{"compound": "Ta4Co2C", "space_group": "Fd-3m, cubic", "expt.": "a = 11.59 Å (eta (filled Ti2Ni type))", "method": "DFT-PBE", "unit-cell parameter a [Å]": 11.66}
{"compound": "Li2SrTa2S7", "space_group": "I4/mmm, tetragonal", "method": "DFT-PBE", "unit-cell parameter a [Å]": 4.879, "c lattice constant [Å]": 21.04, "mass density [g/cm3]": 4.561, "mean nearest-neighbour distance [Å]": 2.494, "shortest center-to-vertex distance in the Sr coordination polyhedron [Å]": 3.357, "longest Sr bond length in the first coordination shell [Å]": 3.450}
{"compound": "Ag2TaNbO6", "space_group": "R3, rhombohedral", "system": "+1.5% biaxial strain in the (0001) plane", "method": "DFT-PBEsol", "unit-cell parameter a [Å]": 5.561, "c lattice constant [Å]": 13.60, "mass density [g/cm3]": 8.011, "mean nearest-neighbour distance [Å]": 2.030, "shortest center-to-vertex distance in the Nb coordination polyhedron [Å]": 1.931, "longest Nb bond length in the first coordination shell [Å]": 2.072}
{"compound": "SnReSSe3", "space_group": "P3m1, trigonal", "system": "-1% biaxial strain in the (0001) plane", "method": "PBE+D3(BJ)", "unit-cell parameter a [Å]": 3.479, "c lattice constant [Å]": 12.25, "mass density [g/cm3]": 7.423, "mean nearest-neighbour distance [Å]": 2.587, "shortest center-to-vertex distance in the S coordination polyhedron [Å]": 2.427, "longest S bond length in the first coordination shell [Å]": 2.427}
{"compound": "LiZnPS4", "space_group": "I-4, tetragonal", "system": "at 0.5 GPa", "expt.": "LiZnPS4 (I-4) at ambient pressure: a = 5.738, c = 8.914 Å (diffraction)", "method": "DFT-PBE", "unit-cell parameter a [Å]": 5.780, "c lattice constant [Å]": 9.057, "mass density [g/cm3]": 2.541, "mean nearest-neighbour distance [Å]": 2.159}
{"compound": "SrCdAsI", "space_group": "Pmm2, orthorhombic", "method": "DFT-PBEsol", "unit-cell parameter a [Å]": 4.629, "b [Å]": 5.169, "c lattice constant [Å]": 6.786, "mass density [g/cm3]": 4.110, "mean nearest-neighbour distance [Å]": 2.821}
{"compound": "Ta4MoC5", "space_group": "R-3m, rhombohedral", "method": "DFT-PBEsol", "unit-cell parameter a [Å]": 3.130, "c lattice constant [Å]": 38.23, "mass density [g/cm3]": 13.52, "mean nearest-neighbour distance [Å]": 2.207}
{"compound": "MgZn", "space_group": "P63/mmc, hexagonal", "system": "-2% biaxial strain in the (0001) plane", "method": "DFT-PBEsol", "unit-cell parameter a [Å]": 5.120, "c lattice constant [Å]": 9.039, "mass density [g/cm3]": 4.354, "mean nearest-neighbour distance [Å]": 2.711, "shortest center-to-vertex distance in the Mg coordination polyhedron [Å]": 2.719, "longest Mg bond length in the first coordination shell [Å]": 3.253}
{"compound": "CdS", "space_group": "P63mc, hexagonal", "expt.": "CdS (phase not stated): density 4.82 g/cm³ (single crystal, hexagonal, class 6mm)", "method": "DFT-PBEsol", "unit-cell parameter a [Å]": 4.114, "c lattice constant [Å]": 26.85, "mass density [g/cm3]": 4.875, "mean nearest-neighbour distance [Å]": 2.519, "shortest center-to-vertex distance in the S coordination polyhedron [Å]": 2.518, "longest S bond length in the first coordination shell [Å]": 2.520}
{"compound": "ZrSn2GeO8", "space_group": "I-4, tetragonal", "method": "DFT-PBE", "unit-cell parameter a [Å]": 5.037, "c lattice constant [Å]": 10.69, "mass density [g/cm3]": 6.483, "mean nearest-neighbour distance [Å]": 1.951}
{"compound": "FeSi-type OsSi", "expt.": "a = 4.729 Å, density 13.704 g/cm³ (X-ray)", "method": "DFT-PBEsol", "unit-cell parameter a [Å]": 4.749, "mass density [g/cm3]": 13.54, "mean nearest-neighbour distance [Å]": 2.380, "shortest interatomic distance involving Os [Å]": 2.380}
{"compound": "TiReSi", "space_group": "P-62m, hexagonal", "system": "+3% uniaxial strain along [0001]", "expt.": "unstrained TiReSi (P-62m): a = 6.787, c = 3.223 Å", "method": "DFT-PBE", "unit-cell parameter a [Å]": 6.762, "c lattice constant [Å]": 3.340, "mass density [g/cm3]": 9.873, "mean nearest-neighbour distance [Å]": 2.525, "shortest center-to-vertex distance in the Ti coordination polyhedron [Å]": 2.648, "longest Ti bond length in the first coordination shell [Å]": 2.929}
{"compound": "TaTi3Si2Ge2", "space_group": "Pmmm, orthorhombic", "system": "-1.5% biaxial strain in the (100) plane", "method": "DFT-PBE", "unit-cell parameter a [Å]": 3.707, "b [Å]": 4.510, "c lattice constant [Å]": 7.427, "mass density [g/cm3]": 7.034, "mean nearest-neighbour distance [Å]": 2.615, "shortest center-to-vertex distance in the Ta coordination polyhedron [Å]": 2.656}
{"compound": "TiVO4", "space_group": "Pmc21, orthorhombic", "method": "DFT-PBE", "unit-cell parameter a [Å]": 3.808, "b [Å]": 8.798, "c lattice constant [Å]": 5.909, "mass density [g/cm3]": 2.731, "mean nearest-neighbour distance [Å]": 1.825, "shortest center-to-vertex distance in the O coordination polyhedron [Å]": 1.746}
{"compound": "tetragonal BaTiO3", "system": "-0.5% uniaxial strain along [001]", "expt.": "unstrained BaTiO3 (P4mm): a = 3.99 Å, density 6.02 g/cm³ (300 K)", "method": "DFT-PBEsol", "unit-cell parameter a [Å]": 3.972, "c lattice constant [Å]": 4.049, "mass density [g/cm3]": 6.061, "mean nearest-neighbour distance [Å]": 2.091, "shortest center-to-vertex distance in the Ba coordination polyhedron [Å]": 2.787, "longest Ba bond length in the first coordination shell [Å]": 2.886}
{"compound": "CdI2-type MgI2", "expt.": "a = 4.14, c = 6.9 Å (CdI2 type), density 4.43 g/cm³ (298 K)", "method": "PBE+D3(BJ)", "unit-cell parameter a [Å]": 4.123, "c lattice constant [Å]": 6.829, "mass density [g/cm3]": 4.593, "mean nearest-neighbour distance [Å]": 2.912}
{"compound": "MgZnO2", "space_group": "P3m1", "system": "+1.6% biaxial strain in the (0001) plane", "method": "DFT-PBE", "unit-cell parameter a [Å]": 3.348, "c lattice constant [Å]": 15.38, "mass density [g/cm3]": 4.061, "mean nearest-neighbour distance [Å]": 2.008, "shortest center-to-vertex distance in the Zn coordination polyhedron [Å]": 2.012, "longest Zn bond length in the first coordination shell [Å]": 2.031}
{"compound": "W2Se3Te", "space_group": "P3m1, trigonal", "system": "P3m1 order with 6% unlike pairs", "method": "rev-vdW-DF2", "unit-cell parameter a [Å]": 3.359, "c lattice constant [Å]": 13.35, "mass density [g/cm3]": 9.323, "mean nearest-neighbour distance [Å]": 2.581}
{"compound": "GeS", "system": "2D sheet, +0.75% uniaxial strain along a shortest lattice vector", "method": "DFT-PBE", "unit-cell parameter a [Å]": 3.665, "mean nearest-neighbour distance [Å]": 2.420, "thickness excluding van der Waals radii [Å]": 2.559, "shortest center-to-vertex distance in the S coordination polyhedron [Å]": 2.420, "longest S bond length in the first coordination shell [Å]": 2.470, "in-plane strain perpendicular to the loading direction [%]": -1.123}
{"compound": "LaCrP3", "space_group": "P63/mmc, hexagonal", "method": "DFT-PBE", "unit-cell parameter a [Å]": 5.966, "c lattice constant [Å]": 5.736}
{"compound": "Ga4PAsSb2", "space_group": "Cm, monoclinic", "system": "-1% biaxial strain in the (001) plane", "method": "DFT-PBE", "unit-cell parameter a [Å]": 13.71, "b [Å]": 4.147, "c lattice constant [Å]": 7.299, "mass density [g/cm3]": 5.101, "mean nearest-neighbour distance [Å]": 2.481, "shortest center-to-vertex distance in the P coordination polyhedron [Å]": 2.390}
{"compound": "HfTi5N6", "space_group": "P-1, triclinic", "method": "DFT (r2SCAN)", "unit-cell parameter a [Å]": 3.036, "b [Å]": 6.067, "c lattice constant [Å]": 6.798, "mass density [g/cm3]": 7.016, "mean nearest-neighbour distance [Å]": 2.099, "shortest center-to-vertex distance in the Hf coordination polyhedron [Å]": 2.175}
{"compound": "MnP-type NiSi", "space_group": "Pnma, orthorhombic", "expt.": "a = 5.175, b = 3.332, c = 5.609 Å (diffraction, on the paper's own axes), density 5.86 g/cm³ (B31 (MnP type))", "method": "DFT-PBE", "unit-cell parameter a [Å]": 5.143, "b [Å]": 3.392, "c lattice constant [Å]": 5.601, "mass density [g/cm3]": 5.899, "mean nearest-neighbour distance [Å]": 2.287, "shortest center-to-vertex distance in the Ni coordination polyhedron [Å]": 2.287}
{"compound": "Co3Pd", "space_group": "C2/m, monoclinic", "system": "no spin", "method": "DFT-PBEsol", "unit-cell parameter a [Å]": 8.246, "b [Å]": 2.527, "c lattice constant [Å]": 4.360, "mass density [g/cm3]": 10.53, "mean nearest-neighbour distance [Å]": 2.427}